{"compound": "Gd3 Hf1 N1 O5", "space_group": "#36", "method": "r2SCAN meta-GGA", "largest site-resolved magnetic moment [μB]": 6.86, "magnetisation μ0M [T]": 0.00, "energetic preference for ferromagnetism over the lowest-lying alternative ordering [meV per magnetic atom]": -4}
{"compound": "vanadium trioxide", "space_group": "#13", "method": "r2SCAN meta-GGA", "largest site-resolved magnetic moment [μB]": 1.45, "magnetisation μ0M [T]": 0.00, "energetic preference for ferromagnetism over the lowest-lying alternative ordering [meV per magnetic atom]": -34, "measured": "V2O3 (monoclinic, C2/c): ordered moment = 1.2 μB (for V, low-temperature insulating phase)"}
{"compound": "Ba2IrO4", "space_group": "I4/mmm", "method": "r2SCAN meta-GGA", "remark": "the magnetic order is undecided", "largest site-resolved magnetic moment [μB]": 0.40, "magnetisation μ0M [T]": 0.09, "magnitude of the spin polarization at the Fermi level [%]": 33, "energetic preference for ferromagnetism over the lowest-lying alternative ordering [meV per magnetic atom]": 0.0, "measured": "ordered moment = 0.34 μB (for Ir, muon spin rotation)"}
{"compound": "Nb7 Ni1 S16", "space_group": "#11", "method": "r2SCAN+rVV10", "largest site-resolved magnetic moment [μB]": 0.43, "magnetisation μ0M [T]": 0.00, "energetic preference for ferromagnetism over the lowest-lying alternative ordering [meV per magnetic atom]": -17.7}
{"compound": "Ge1 Mo2 O6", "space_group": "#136", "method": "r2SCAN meta-GGA", "largest site-resolved magnetic moment [μB]": 0.48, "magnetisation μ0M [T]": 0.00, "magnitude of the spin polarization at the Fermi level [%]": 0.00, "energetic preference for ferromagnetism over the lowest-lying alternative ordering [meV per magnetic atom]": -26}
{"compound": "PdSnF6", "space_group": "R-3", "method": "r2SCAN meta-GGA", "largest site-resolved magnetic moment [μB]": 1.46, "magnetisation μ0M [T]": 0.00, "energetic preference for ferromagnetism over the lowest-lying alternative ordering [meV per magnetic atom]": -5}
{"compound": "In31CmO48", "space_group": "#148", "method": "r2SCAN meta-GGA", "remark": "the magnetic order is undecided", "largest site-resolved magnetic moment [μB]": 6.36, "magnetisation μ0M [T]": 0.08, "energetic preference for ferromagnetism over the lowest-lying alternative ordering [meV per magnetic atom]": 0.0}
{"compound": "Mg4 Ni1 O5", "space_group": "#43", "method": "r2SCAN meta-GGA", "remark": "the magnetic order is undecided", "largest site-resolved magnetic moment [μB]": 1.62, "magnetisation μ0M [T]": 0.25, "energetic preference for ferromagnetism over the lowest-lying alternative ordering [meV per magnetic atom]": 0.0}
{"compound": "Ge3 Mn1 Mo1 Nb1 Zr3", "space_group": "#44", "method": "r2SCAN meta-GGA", "largest site-resolved magnetic moment [μB]": 3.69, "magnetisation μ0M [T]": 0.01, "magnitude of the spin polarization at the Fermi level [%]": 7, "energetic preference for ferromagnetism over the lowest-lying alternative ordering [meV per magnetic atom]": -38}
{"compound": "Fe5SiSb2", "space_group": "I4/mcm", "method": "r2SCAN meta-GGA", "remark": "the magnetic order is undecided", "largest site-resolved magnetic moment [μB]": 2.42, "magnetisation μ0M [T]": 0.00, "magnitude of the spin polarization at the Fermi level [%]": 0.00, "energetic preference for ferromagnetism over the lowest-lying alternative ordering [meV per magnetic atom]": -2}
{"compound": "NaBiNiWO6", "space_group": "P21", "method": "r2SCANh", "largest site-resolved magnetic moment [μB]": 1.70, "magnetisation μ0M [T]": 0.00, "energetic preference for ferromagnetism over the lowest-lying alternative ordering [meV per magnetic atom]": -5}
{"compound": "Nb2 O12 Y5", "space_group": "#12", "method": "r2SCAN meta-GGA", "largest site-resolved magnetic moment [μB]": 0.18, "magnetisation μ0M [T]": 0.00, "energetic preference for ferromagnetism over the lowest-lying alternative ordering [meV per magnetic atom]": -17}
{"compound": "MnFeRhSb2(PO4)6", "space_group": "R3", "method": "r2SCAN+U", "largest site-resolved magnetic moment [μB]": 4.41, "magnetisation μ0M [T]": 0.00, "energetic preference for ferromagnetism over the lowest-lying alternative ordering [meV per magnetic atom]": -3}
{"compound": "Co12 Li2 Ni7", "space_group": "#174", "method": "r2SCAN meta-GGA", "largest site-resolved magnetic moment [μB]": 1.94, "magnetisation μ0M [T]": 1.35, "magnitude of the spin polarization at the Fermi level [%]": 69, "energetic preference for ferromagnetism over the lowest-lying alternative ordering [meV per magnetic atom]": 51}
{"compound": "Co1 Ir5 Mn1 V1", "space_group": "#123", "method": "r2SCAN meta-GGA", "largest site-resolved magnetic moment [μB]": 3.57, "magnetisation μ0M [T]": 0.17, "magnitude of the spin polarization at the Fermi level [%]": 37, "energetic preference for ferromagnetism over the lowest-lying alternative ordering [meV per magnetic atom]": -79}
{"compound": "Mn1 Sb3 Zr2", "space_group": "#115", "method": "r2SCAN meta-GGA", "remark": "the magnetic order is undecided", "largest site-resolved magnetic moment [μB]": 4.09, "magnetisation μ0M [T]": 0.32, "magnitude of the spin polarization at the Fermi level [%]": 28, "energetic preference for ferromagnetism over the lowest-lying alternative ordering [meV per magnetic atom]": 2}
{"compound": "MoGaGe", "space_group": "Pnma", "method": "r2SCAN meta-GGA", "largest site-resolved magnetic moment [μB]": 0.68, "magnetisation μ0M [T]": 0.22, "magnitude of the spin polarization at the Fermi level [%]": 30, "energetic preference for ferromagnetism over the lowest-lying alternative ordering [meV per magnetic atom]": 15}
{"compound": "In1 S3 Zr2", "space_group": "#187", "method": "r2SCAN meta-GGA", "remark": "the magnetic order is undecided", "largest site-resolved magnetic moment [μB]": 0.14, "magnetisation μ0M [T]": 0.07, "magnitude of the spin polarization at the Fermi level [%]": 74}
{"compound": "Cs1 Mo1 Sb5 Sn6 V8", "space_group": "#65", "method": "r2SCAN+rVV10", "largest site-resolved magnetic moment [μB]": 1.15, "magnetisation μ0M [T]": 0.00, "magnitude of the spin polarization at the Fermi level [%]": 0.00}
{"compound": "ordered Ti3In0.5Ga0.5", "space_group": "#187", "method": "r2SCAN meta-GGA", "largest site-resolved magnetic moment [μB]": 0.42, "magnetisation μ0M [T]": 0.00, "magnitude of the spin polarization at the Fermi level [%]": 2, "energetic preference for ferromagnetism over the lowest-lying alternative ordering [meV per magnetic atom]": -7}
{"compound": "O6 Ru1 Si2", "space_group": "#136", "method": "r2SCAN meta-GGA", "largest site-resolved magnetic moment [μB]": 1.08, "magnetisation μ0M [T]": 0.00, "energetic preference for ferromagnetism over the lowest-lying alternative ordering [meV per magnetic atom]": -20}
{"compound": "Al4 Nb10 Zn1", "space_group": "#87", "method": "r2SCAN meta-GGA", "largest site-resolved magnetic moment [μB]": 0.27, "magnetisation μ0M [T]": 0.17, "magnitude of the spin polarization at the Fermi level [%]": 6, "energetic preference for ferromagnetism over the lowest-lying alternative ordering [meV per magnetic atom]": 12}
{"compound": "Cs1 O6 Re2", "space_group": "#65", "method": "r2SCAN meta-GGA", "largest site-resolved magnetic moment [μB]": 0.36, "magnetisation μ0M [T]": 0.00, "magnitude of the spin polarization at the Fermi level [%]": 0.00, "energetic preference for ferromagnetism over the lowest-lying alternative ordering [meV per magnetic atom]": -12}
{"compound": "Ag5 Cs12 Cu1 Ge1 S19 Ta5 Te5", "space_group": "#1", "method": "r2SCAN+rVV10", "largest site-resolved magnetic moment [μB]": 0.42, "magnetisation μ0M [T]": 0.00, "energetic preference for ferromagnetism over the lowest-lying alternative ordering [meV per magnetic atom]": -5}
{"compound": "Bi7 Cu8 O8 Se8 Tc1", "space_group": "#99", "method": "r2SCAN meta-GGA", "remark": "the magnetic order is undecided", "largest site-resolved magnetic moment [μB]": 2.15, "magnetisation μ0M [T]": 0.08}
{"compound": "Al1 B4 V1", "space_group": "#191", "method": "r2SCAN meta-GGA", "largest site-resolved magnetic moment [μB]": 0.66, "magnetisation μ0M [T]": 0.00, "magnitude of the spin polarization at the Fermi level [%]": 0.00, "energetic preference for ferromagnetism over the lowest-lying alternative ordering [meV per magnetic atom]": -20}
{"compound": "Cs1 Mn3 O24 Si8 W1", "space_group": "#3", "method": "r2SCAN meta-GGA", "remark": "the magnetic order is undecided", "largest site-resolved magnetic moment [μB]": 4.08, "magnetisation μ0M [T]": 0.09, "energetic preference for ferromagnetism over the lowest-lying alternative ordering [meV per magnetic atom]": -60}
{"compound": "Au1 Ge7 O48 V16", "space_group": "#1", "method": "r2SCAN+U", "largest site-resolved magnetic moment [μB]": 0.82, "magnetisation μ0M [T]": 0.00}
{"compound": "Mg2NiB6", "space_group": "Pbam", "method": "r2SCAN meta-GGA", "remark": "the magnetic order is undecided", "largest site-resolved magnetic moment [μB]": 0.35, "magnetisation μ0M [T]": 0.00, "magnitude of the spin polarization at the Fermi level [%]": 0.00, "energetic preference for ferromagnetism over the lowest-lying alternative ordering [meV per magnetic atom]": -1}
{"compound": "Ag3 Ge1 O4", "space_group": "#218", "method": "r2SCAN meta-GGA", "largest site-resolved magnetic moment [μB]": 0.16, "magnetisation μ0M [T]": 0.11, "magnitude of the spin polarization at the Fermi level [%]": 79, "energetic preference for ferromagnetism over the lowest-lying alternative ordering [meV per magnetic atom]": 10}
{"compound": "La11 S6 Tc1 Te12", "space_group": "#8", "method": "r2SCANh", "largest site-resolved magnetic moment [μB]": 2.83, "magnetisation μ0M [T]": 0.00, "energetic preference for ferromagnetism over the lowest-lying alternative ordering [meV per magnetic atom]": -2}
{"compound": "CaMn2AsN", "space_group": "Cmcm", "method": "r2SCAN meta-GGA", "largest site-resolved magnetic moment [μB]": 3.11, "magnetisation μ0M [T]": 0.00, "energetic preference for ferromagnetism over the lowest-lying alternative ordering [meV per magnetic atom]": -464}